We ran vdW-DF-C09 on Al5Pt in P4/mmm, no. 123 and found that its calculated band gap is 0.00 eV.

When WTaN in P3m1, no. 156 is calculated with RPBE, the density of states within about 0.2 eV of the Fermi level is 0.614 states/eV per atom and the mean Fermi velocity is 5.934 10⁵ m/s.

When alpha-Mg (P = 1 GPa) is calculated with PBEsol, the lattice constant a is 3.144 Å, the lattice constant c is 5.124 Å, the density is 1.841 g/cm³, the mean distance to the nearest neighbour is 3.140 Å, the shortest distance from Mg to its first shell of neighbours is 3.140 Å and the longest distance from Mg to its first shell of neighbours is 3.144 Å. In experiments on Mg (HCP, P63/mmc) at ambient pressure, the density is 1.74 g/cm³ (298 K). In experiments on Mg (hex, P63/mmc) at ambient pressure, a = 3.21 Å.

We ran GW (G₀W₀@PBE) on ZnTe in F-43m, no. 216 (P = 2 GPa) and found that its calculated smallest direct gap is 2.471 eV. In experiments on ZnTe (cubic, F-43m) at ambient pressure, the band gap is 2.25 eV (300 K).

When Al2InSb2As in I-4m2, no. 119 is calculated with PBEsol, the lowest optical phonon at the zone centre (negative if imaginary) is 45.00 cm⁻¹, the mean lattice thermal conductivity at 300 K is 10.31 W/(m K), the lattice thermal conductivity across the c axis at 300 K is 12.28 W/(m K) and the mean lattice thermal conductivity at 300 K with a single isotope of each element is 10.37 W/(m K).

When zinc-blende SiC (+1% (001) biaxial strain) is calculated with PBE, the hole mass (harmonic mean over directions) is 0.485 m_e, the energy relative to the unstrained cell is 2.616 meV/atom and the mean in-plane stress, positive in tension is 4.123 GPa. In the lab, unstrained SiC (3C, F-43m) shows a hole mass of 0.45 m_e.

We ran PET-OMat-S (machine-learned potential) on CaC2-I and found that its volume is 16.1 Å³/atom. When CaC2 (P-1) is measured, the volume is 16.32 Å³/atom (diffraction).

We ran PBEsol on AgPdSn2 in P-3m1 and found that its volume is 21.0 Å³/atom.